DFT results

[MACE-MPA-0+D3(BJ) (machine-learned potential)] Sr3Bi2Se6 (R-3m), -1% uniaxial strain along [1-100] (remark: without LO-TO splitting): highest zone-center phonon frequency = 197 cm⁻¹
[r2SCAN+D3(BJ)] 1T-PdSe2 (remark: without LO-TO splitting): highest zone-center phonon frequency = 232 cm⁻¹ [experiment: PdSe2 (orthorhombic puckered pentagonal layered, Pbca): highest zone-centre phonon 271.5 cm⁻¹ (300 K, Raman)]
[DFT-PBEsol] cubic perovskite SrFeO3, under uniaxial strain of +4.5% in the [001] direction, other dimensions fixed (remark: without LO-TO splitting): highest zone-center phonon frequency = 515 cm⁻¹ [experiment: unstrained SrFeO3 (cubic perovskite, Pm-3m): highest zone-centre phonon 559 cm⁻¹ (300 K, far-infrared ellipsometry)]
[MACE-MPA-0 (machine-learned potential)] cubic Sc2AgGa (Fm-3m, cubic) (remark: without LO-TO splitting): highest zone-center phonon frequency = 189 cm⁻¹
[DFT-r2SCAN] orthorhombic Ni2Al (Cmc21, orthorhombic), at 5 GPa (remark: without LO-TO splitting): highest zone-center phonon frequency = 387 cm⁻¹
[DFT-PBEsol] triclinic AuInTe2 (P1, triclinic), -1.6% equibiaxial strain in (001) (remark: without LO-TO splitting): highest zone-center phonon frequency = 184 cm⁻¹
[DFT-r2SCAN] rhombohedral MgCdS2 (R3m, rhombohedral), uniaxial strain ε = +1% along [0001] (remark: without LO-TO splitting): highest zone-center phonon frequency = 335 cm⁻¹
[PET-OMat-S (machine-learned potential)] trigonal Ca2CoO3 (P-3m1, trigonal), cell parameters taken from Ca2MnO3 (remark: without LO-TO splitting): highest zone-center phonon frequency = 487 cm⁻¹
[PET-OMat-S (machine-learned potential)] tetragonal Pd4PtAg4 (I4/mmm, tetragonal), uniaxial strain ε = -1% along [001] (remark: without LO-TO splitting): highest zone-center phonon frequency = 168 cm⁻¹
[DFT-PBEsol] cubic Sr2AuAs (Fm-3m, cubic) (remark: without LO-TO splitting): highest zone-center phonon frequency = 128 cm⁻¹
[HSE12] tetragonal Pt5Ag (P4/mmm, tetragonal) (remark: without LO-TO splitting): highest zone-center phonon frequency = 194 cm⁻¹
[MACE-MPA-0 (machine-learned potential)] Ni3SnN (Pm-3m) (remark: without LO-TO splitting): highest zone-center phonon frequency = 412 cm⁻¹
[DFT-PBEsol] trigonal SnSi5C4Ge2 (P3m1, trigonal) (remark: without LO-TO splitting): highest zone-center phonon frequency = 802 cm⁻¹
[DFT-r2SCAN] orthorhombic MgCd3Se4 (Pmm2, orthorhombic) (remark: without LO-TO splitting): highest zone-center phonon frequency = 282 cm⁻¹
[DFT-r2SCAN] tetragonal Hf3Fe2Ni (P4/mmm, tetragonal), uniaxial strain ε = +1% along [100] (remark: without LO-TO splitting): highest zone-center phonon frequency = 234 cm⁻¹
[DFT-r2SCAN] PtCd5 (Cmmm) (remark: without LO-TO splitting): highest zone-center phonon frequency = 146 cm⁻¹